Pd3Cu (space group Cmmm, #65), biaxial ε∥ = -1.6%, (001) plane
functional: DFT-PBE
atomic volume: 14.4 Å³ per atom

Cd5ZnO6 (space group P-3m1), at 5 GPa
functional: DFT-HSE06
remark: doubtful: the step to a band edge, which was taken from another method's bands, may not hold here
calculated bandgap energy: 1.11 eV
observed: Cd5ZnO6 (alloy, Fm-3m): optical gap = 2.88 eV (film, optical absorption)

Si2SeCTe5 (space group P3m1, #156), pressurized to 1 GPa
functional: LDA (VWN)
remark: doubtful
density of states within about 0.2 eV of the Fermi energy: 0.159 states/eV per atom

Sr6SiGeO2 (space group Pmma, #51), biaxial ε∥ = +0.8%, (001) plane
functional: SevenNet-0 (machine-learned potential)
atomic volume: 26.5 Å³ per atom

Tl3ClBr2 (space group P-6m2)
functional: DFT-PBEsol
bulk modulus B0: 22 GPa

Y2C3 (space group I-43d), -1.5% uniaxial strain along [111]
functional: DFT-r2SCAN
density of states within about 0.4 eV of the Fermi energy: 0.317 states/eV per atom
E(ε) − E(0): 0.282 meV per atom
axial stress under uniaxial loading (tensile positive): -1.527 GPa

LaYAl2O6 (space group R32)
functional: revPBE
atomic volume: 11.0 Å³ per atom

ordered Sn0.6Ge0.3Si0.1 (space group R3m, #160)
functional: MACE-MPA-0 (machine-learned potential)
remark: without LO-TO splitting
top zone-centre optical mode: 284 cm⁻¹